Computed values

Within rev-vdW-DF2, Ta substituting for W in SrWGaO5 (C2/c) (1 in 4) is found to have a density of states within about 0.4 eV of the Fermi level of 0.289 states/eV per atom.

HfZr3Nb(010) (P-1) (7.0 Å film) was studied in DFT-r2SCAN, where its work function equals 3.75 eV.

Li2TaO3 (C2/m) was studied in SevenNet-0 (machine-learned potential), where its volume equals 9.8 Å³/atom.

Within r2SCAN+D3(BJ), a selenium-for-tin substitution in 4H-stannic sulfide (P63mc) (25% Se) is found to have a calculated widest gap near the Fermi level of 0.850 eV and a calculated gap between filled and empty levels of 0.850 eV. When undoped SnS2 (4-layer polytype, P63mc) is measured, the band gap is 2.22 eV (optical absorption).

Neutral antisite tellurium on the antimony sublattice in SbTe5 (P2/m) (48-atom cell) was studied in DFT-r2SCAN, where its density of states within about 0.4 eV of the Fermi level equals 0.359 states/eV per atom.

Within r2SCAN+D3(BJ)-ATM, the (101) surface of TiAu2 (I4/mmm) (9.5 Å film) is found to have a density of states within about 0.2 eV of the Fermi level of 0.649 states/eV per atom, a spin polarisation near the Fermi level of 12.50 % and a largest spin moment on one atom of 0.775 μB.

MnPtS2O8 (C2/m) was studied in HSEsol, where its magnetic moment equals 0.58 μB/atom.

ordered Ta0.25Nb0.75NiSi (Pm) was studied in DFT-PBEsol, where its longitudinal speed of sound in a polycrystal equals 6.584 km/s, its transverse speed of sound in a polycrystal equals 3.521 km/s and its elastic Debye temperature equals 495.3 K.

A neutral vacant rubidium site in RbLaS2 (R-3m) (28-atom cell) was studied in DFT-HSE06, where its calculated widest gap near the Fermi level equals 3.548 eV, its calculated gap between filled and empty levels equals 0.000 eV, its net spin moment of the cell equals 0.999 μB and its largest spin moment on one atom equals 0.073 μB. Measurements on RbLaS2 (R-3m) find an optical gap of 3.84 eV (at room temperature, from photoluminescence excitation spectra, on an Eu-doped single crystal).

A neutral Ca vacancy in Ca3Mg2Au3 (P-31m) (48-atom cell) was studied in HISS, where its density of states within about 0.4 eV of the Fermi level equals 0.416 states/eV per atom.

Within SevenNet-0 (machine-learned potential), PdTl2F6(110) (Fm-3m) (6.0 Å film) is found to have a surface energy of 0.12 J/m2.

Within DFT-PBEsol, LaCo2Zn5 (Immm) is found to have a volume of 15.6 Å³/atom.